{"compound": "Li2Ti3CuBi3", "space_group": "P6_3/mcm", "method": "r2SCAN+rVV10", "average volume per atom [Å³ per atom]": 19.1}
{"compound": "Li2CuTaS4", "space_group": "P-42m", "method": "r²SCAN", "average volume per atom [Å³ per atom]": 25.2}
{"compound": "schafarzikite-type zinc antimonite", "method": "r2SCAN+rVV10", "average volume per atom [Å³ per atom]": 15.2, "expt.": "volume 15.28 Å³/atom (diffraction)"}
{"compound": "MgCdIn4Se8", "space_group": "F-43m", "method": "r²SCAN", "average volume per atom [Å³ per atom]": 26.4}
{"compound": "Y4SiAs3", "space_group": "Pm-3m", "method": "r²SCAN", "average volume per atom [Å³ per atom]": 24.8}
{"compound": "GaGeS", "space_group": "R-3m", "method": "r²SCAN", "average volume per atom [Å³ per atom]": 22.9}
{"compound": "Li5Mg2N3", "space_group": "R-3m", "method": "r²SCAN", "average volume per atom [Å³ per atom]": 10.4}
{"compound": "Ra3SnSe3S", "space_group": "Cmc2_1", "method": "r2SCAN+rVV10", "average volume per atom [Å³ per atom]": 34.1}